Simulation summary

ZrRh6Si3P [P-6m2, No. 187]; DFT-r2SCAN; ΔHf -1.0 eV/atom
lime (CaO), start: HSE06; G0W0 from HSE06; minimum direct energy gap Eg from HSE06-based G₀W₀ 7.34 eV; minimum direct gap minus fundamental gap (G0W0 on HSE06) 0.46 eV [experiment: smallest direct gap 6.88 eV (NaCl type, single crystal, 2 K, direct gap at X point)]
Eu2ScP2Cl [P-3m1, No. 164]; DFT-r2SCAN; magnetic moment 2.3 μB/atom
Cs3FeO3 [P21/m, No. 11]; r²SCAN+rVV10 (remark: the magnetic order is undecided); magnetic moment 0.4 μB/atom
Tl6SI4 [P4/mnc, No. 128]; G0W0 from r²SCAN (with r²SCAN's spin-orbit coupling added); theoretical G0W0+SOC direct band gap 2.36 eV; theoretical Eg,dir − Eg (G0W0+SOC) 0.00 eV
Mg2MnH7 [Imm2]; DFT-r2SCAN; atomic volume 7 A^3/atom
Na5NiS4 [P21/m, No. 11]; DFT-r2SCAN; atomic volume 22 A^3/atom
Ni5Be4P [C2/m]; DFT-r2SCAN; D_calc 6.58 g cm⁻³; decomposition energy (negative if stable) 32 meV atom⁻¹; cohesive energy (E_coh) 4.62 eV/atom; DOS at the Fermi level 0.48 per eV per atom
Cs2AuCrCl6 [Fm-3m, No. 225]; r²SCAN+U+rVV10; D_calc 4.63 g cm⁻³; decomposition energy (negative if stable) 96 meV atom⁻¹
TlFeBr3 [Amm2, No. 38]; DFT-PBE; atomic volume 30 A^3/atom
KLiSe [P4/nmm, No. 129]; DFT-HSE06; atomic volume 24 A^3/atom [experiment: volume 24.62 Å³/atom (diffraction)]
BaPtF6 [R-3, No. 148]; r²SCAN+rVV10; D_calc 6.72 g cm⁻³; cohesive energy (E_coh) 4.42 eV/atom